{"compound": "Au2S", "space_group": "#224", "system": "biaxial ε_∥ = +2%, (001) plane", "method": "GW (G₀W₀@PBE)", "calculated min. direct gap [eV]": 2.280}
{"compound": "AlSb", "space_group": "#216", "system": "+1.5% axial strain in the [001] direction", "method": "PET-OMat-S (machine-learned potential)", "cell volume per atom [A^3/atom]": 30, "experimental value": "unstrained AlSb (F-43m): volume = 28.86 Å³/atom (diffraction)"}
{"compound": "SiGe", "space_group": "#187", "method": "GW (G₀W₀@LDA)", "calculated band gap [eV]": 0.7, "experimental value": "Si0.5Ge0.5 (alloy, amorphous): optical gap = 1.45 eV (film, hydrogenated a-Si,Ge:H, about 50 at.% Ge, glow discharge, Tauc plot)"}
{"compound": "ZrW2", "space_group": "Fd-3m", "system": "+1% biaxial strain in the (110) plane, other dimensions held", "method": "GGA-PBEsol", "DOS near E_F (about ±0.2 eV) [states/eV per atom]": 0.467, "direction-averaged Drude plasma frequency [eV]": 4.579, "mean ρ_0 × λ over crystal directions [10⁻¹⁶ Ω m²]": 14.70, "E_strain [meV/atom]": 5.685, "avg. in-plane stress (+ = tension) [GPa]": 4.904}
{"compound": "alpha-Sn", "space_group": "#227", "system": "-1% axial strain in the [111] direction", "method": "PET-OMat-S (machine-learned potential)", "E_strain [meV/atom]": 0.679, "uniaxial stress (tension positive) [GPa]": -0.600}
{"compound": "A15 Ti3Hg", "space_group": "Pm-3n", "method": "PET-OMAD-S (machine-learned potential)", "bulk modulus K [GPa]": 124}
{"compound": "LaAl2Ge2", "space_group": "#164", "system": "+2% axial strain in the [0001] direction", "method": "GGA-PBE", "cell volume per atom [A^3/atom]": 23, "experimental value": "unstrained LaAl2Ge2 (P-3m1): volume = 22.43 Å³/atom (diffraction)"}
{"compound": "InAlN2", "space_group": "#160", "system": "biaxial ε_∥ = -1.5%, (0001) plane", "method": "GGA-PBEsol", "effective mass of electrons [m_0]": 0.13}